Computed values

crystal	space group	system	expt.	theory	remark	result
tetradymite-type Bi2Se2Te	-	uniaxial strain ε = +1.2% along [0001]	-	rVV10	-	me* 0.11 m_e
Ag5InF8	C2/m	-	-	PET-MAD-S 1.6 (machine-learned potential)	doubtful: it relaxed to a cell whose proportions differ from the given one's by over 8%; without LO-TO splitting	highest optical phonon frequency at Γ 464 cm-1
La2 O7 Sn2	Fd-3m, No. 227	-	optical gap 3.93 eV (cubic, hydrothermal powder, 13 nm crystallites, from absorption edge, UV-vis diffuse reflectance)	HSE06	-	calculated direct band gap 4.484 eV
W2Ru5Ni	Amm2	+1% biaxial strain in the (001) plane	-	r2SCAN	-	a-axis length 4.342 Å; b-axis length 5.497 Å; lattice parameter c 9.283 Å; crystal density 13.97 g/cm³; ⟨dNN⟩ 2.660 Å; shortest Ni–neighbor distance in the first coordination shell 2.649 Å
Ce3 La3 Mg1 Sn1	P-4m2, No. 115	biaxially strained by +1% in the (110) plane	-	SevenNet-l3i5 (machine-learned potential)	-	atomic volume 30.6 A^3/atom
O6 Pb1 V2	P-31m, No. 162	lattice fixed to that of CaV2O6	unstrained O6 Pb1 V2 (Pnma): band gap 2.6 eV	vdW-DF-cx	-	calculated energy gap 0.00 eV
F6 Os1 Rb1	R-3m, No. 166	-	-	LAK	doubtful: it includes the strain energy of another functional's geometry	heat of formation -2.52 eV atom⁻¹
MnCN2	R-3m	-	-	PBEsol+DMFT	-	maximum long-time d-shell magnetic moment in the paramagnetic phase 4.763 μ_B; max. d-shell μ_inst 4.788 μ_B
Mn5 Pd1	P-3m1, No. 164	-	-	N12	doubtful	heat of formation 0.09 eV atom⁻¹
LiS8	Cm	at 3 GPa	-	WC	-	DOS within ~0.2 eV of EF 0.195 states/eV per atom
As1 C2 Cd1 Ti4	P-6m2, No. 187	-	-	LDA	-	DOS within ~0.2 eV of EF 0.730 states/eV per atom
P4 Sn3	P-43m, No. 215	biaxially strained by +0.8% in the (111) plane	-	r2SCAN	-	strong-absorption onset (α = 10 μm⁻¹) 1.766 eV; power reflection coefficient at 589 nm 40.76 %; real refractive index (589 nm) 4.270; optical constant k at λ = 589 nm 1.031; real refractive index (193 nm) 1.211; optical constant k at λ = 193 nm 2.562